First-principles data

Formula; Space group; Theory; Calculated band gap [eV]; lab value
orthorhombic lithium zinc vanadium oxide (LiZnVO4); #63; DFT-HSE06; 4.49; -
tetragonal lithium actinium antimonide (LiAcSb2); #129; r²SCAN+rVV10; 0.00; -
tetragonal BaO2; -; G0W0 with spin-orbit coupling; 4.70; -
orthorhombic silver zinc iodide (Ag2ZnI4); #31; DFT-HSE06; 3.20; -
trigonal lanthanum aluminum germanide (LaAl2Ge2); #164; DFT-r2SCAN; 0.00; band gap 0 eV (a metal, no gap)
K4S3Cl2; Pmn21; DD-r²SCANH; 3.93; -
monoclinic indium gallium selenide (InGaSe3); #9; GW (G0W0@r²SCAN); 2.07; -
MgBe4S5; I-4; DFT-r2SCAN; 3.73; -